Calculated properties

CuAlTi2O6 [R3] | HSE | computed band gap: 2.22 eV
Ba5SrGaBiO2 [Pmm2] | r²SCAN | computed band gap: 0.00 eV
WZ indium phosphide | HSE | computed band gap: 1.57 eV [expt.: InP (P63mc): band gap = 1.42 eV (nanostructure, 300 K, photoluminescence)]
GaAl2P3 [I-4m2], (100) surface, 7.8 Å film | HSE06@PBE | computed band gap: 2.14 eV
WMoSSe3 [Cm], sheet, 2 layers | r2SCAN+D3(BJ) | computed band gap: 1.40 eV
Li2AgBr3 [C2/m] | PBE0@PBE | computed band gap: 4.66 eV
cubic perovskite barium titanate | LDA | computed band gap: 1.74 eV [expt.: band gap = 3.41 eV (thermal gap from high-temperature equilibrium conductivity (above 600 C), conductivity minimum vs PO2)]
Sn2SbCl [R-3m], (11-20) surface plane, 6.7 Å slab | HSE | computed band gap: 0.00 eV
Li2NbBiO6 [R-3] | GGA-PBEsol | computed band gap: 1.46 eV
InN (indium nitride), (11-20) surface plane, 10.7 Å slab | PBEsol+D3 | computed band gap: 0.39 eV [expt.: bulk InN (P63mc): band gap = 0.7 eV (photoluminescence)]
Mo (molybdenum) | SCAN | computed band gap: 0.00 eV [expt.: band gap = 0 eV (a metal, no gap)]
Hf3ZrSe8 [P2/m] | GGA-PBE | computed band gap: 0.18 eV
PdCuSn2 [Pnnm] | GGA-PBE | computed band gap: 0.00 eV
cubic sodium tungstate | HSE06@PBE | computed band gap: 6.73 eV
ordered Ga0.5Al0.5As [R3m], (11-20) surface plane, 10.0 Å slab | HSE | computed band gap: 1.41 eV
IrSn4 [Ccce], (001) surface, 12.6 Å film | r2SCAN+SOC | computed band gap: 0.00 eV [expt.: bulk IrSn4 (I41/acd): band gap = 0 eV (a metal, no gap)]
CaZrO3 (calcium zirconate) [P3m1] | HSE06@PBE | computed band gap: 5.54 eV
ilmenite lithium niobate, (0001) surface plane, 4.7 Å slab | GGA-PBEsol | computed band gap: 4.10 eV [expt.: bulk LiNbO3 (R3c): band gap = 4.0 eV (approximate)]
Ga3AlAsP2Sb [Cm] | GGA-PBEsol | computed band gap: 0.00 eV
InAl2P3 [I-4m2], (100) surface plane, 7.9 Å slab | HSE06@PBE | computed band gap: 1.98 eV
CuAu-type In0.5Ga0.5P | GGA-PBEsol | computed band gap: 0.91 eV [expt.: In0.5Ga0.5P (phase not stated): band gap = 1.8 eV]
AgLiS [Cmcm] | PBE0@PBE | computed band gap: 3.01 eV
YAl3N4 [C2/m], (100) surface plane, 9.9 Å slab | HSE06@PBE | computed band gap: 2.32 eV
Sn, (100) film, about 12 Å thick | GGA-PBE | computed band gap: 0.00 eV